{"formula": "Ir3Co4", "sg": "P-1", "xc": "DFT-HSE06", "remark": "doubtful: it includes the strain energy of another functional's geometry", "formation energy per atom [eV atom⁻¹]": 0.1}
{"formula": "Hf2Zr3C2N3", "sg": "I4/mmm", "case": "(110) surface plane, 9.2 Å film", "xc": "N12", "remark": "doubtful: it includes the strain energy of another functional's geometry", "surface formation energy [J/m²]": 1.6}
{"formula": "Sr2Zn4GaSn3", "sg": "P-4m2", "case": "neutral zinc vacancy (V_Zn) (site 3 of 3), 30-atom cell", "xc": "DFT-r2SCAN", "density of electronic states g(E) within roughly 0.4 eV on either side of the Fermi level [states/eV per atom]": 0.286}
{"formula": "TiRuSi", "sg": "Pnma", "case": "(100) surface, 12.1 Å film", "xc": "HISS", "calculated Eg [eV]": 0.0}
{"formula": "Na2LiIrCl6", "sg": "R3", "case": "neutral Li vacancy, 40-atom cell, from the pure elements", "xc": "DFT (LDA)", "remark": "doubtful: it includes the strain energy of another functional's geometry", "formation energy [eV]": 3.6}
{"formula": "Rb2Li2PbO4", "sg": "C2/m", "case": "(010) surface plane, 5.1 Å film", "xc": "DFT (LDA)", "remark": "doubtful: it includes the strain energy of another functional's geometry", "surface formation energy [J/m²]": 1.2}
{"formula": "KRhSe2", "sg": "P-3m1", "xc": "DFT (LDA)", "direction-averaged hole mass mh (harmonic mean) [m_e]": 1.333}
{"formula": "TaW2Mo5", "sg": "I4/mmm", "xc": "DFT-r2SCAN", "density of electronic states g(E) within roughly 0.4 eV on either side of the Fermi level [states/eV per atom]": 0.458}
{"formula": "La2Ni4GeP3", "sg": "P4mm", "xc": "DFT-PBEsol", "density of electronic states g(E) within roughly 0.4 eV on either side of the Fermi level [states/eV per atom]": 0.536}
{"formula": "4H-PbI2", "sg": "P63mc", "case": "ultrathin sheet, 4 layers", "measured": "PbI2 (P63mc): optical gap 2.58 eV (nanostructure, 3 layers, 3 nm, 4 K, exciton photoluminescence peak wavelength)", "xc": "HSE06@PBE", "calculated Eg [eV]": 2.9}
{"formula": "V3WC4", "sg": "Fmm2", "xc": "DFT-r2SCAN", "mean atomic volume [Å3/atom]": 10}
{"formula": "HfSnS4", "sg": "C2/m", "case": "neutral hafnium vacancy (V_Hf), 36-atom cell", "xc": "optB88-vdW", "calculated largest Eg near the Fermi energy [eV]": 0.288, "calculated energy gap between occupied and unoccupied states [eV]": 0.288}
{"formula": "MgLa2Pt2Al3", "sg": "Cm", "case": "(010) surface plane, 10.8 Å film", "xc": "DFT-HSE06", "density of electronic states g(E) within roughly 0.2 eV on either side of the Fermi level [states/eV per atom]": 0.499}
{"formula": "Ag4BiSb", "sg": "F-43m", "case": "germanium-on-bismuth substitution (Ge_Bi), 1 in 4", "xc": "DFT-HSE06", "remark": "doubtful: it includes the strain energy of another functional's geometry", "energy of substitution [eV]": 0.6}
{"formula": "Mo2N", "sg": "Pmmn", "case": "(100) surface plane, 7.2 Å film", "measured": "Mo2N (phase not stated): work function 5.33 eV", "xc": "DFT-r2SCAN", "E_vac − EF [eV]": 4.0}
{"formula": "La2PtGa", "sg": "P21/m", "case": "(100) surface, 5.7 Å film", "xc": "DFT-r2SCAN", "density of electronic states g(E) within roughly 0.2 eV on either side of the Fermi level [states/eV per atom]": 0.955}